DFT results

| compound | space group | system | method | result | experimental value |
|---|---|---|---|---|---|
| Co$_2$LaAs$_2$ | I4/mmm | - | HSE03 | net magnetic moment 0.46 μB/atom | net moment = 0.176 μB/atom (with 1.98 Co atoms per formula unit, at 10 K, from the magnetisation in a field, on a polycrystal) |
| Mg$_6$GeO$_8$ | Fm$\bar{3}$m | - | r2SCAN | volume 9.8 Å³/atom | - |
| SnIn$_3$Sc$_3$Se$_8$ | R$\bar{3}$m | 1 GPa | r2SCAN | density of states within about 0.4 eV of the Fermi level 0.173 states/eV per atom | - |
| Ba2LuRuO6 | Fm-3m | started as Fm-3m | HSE06 | calculated band gap 2.07 eV | - |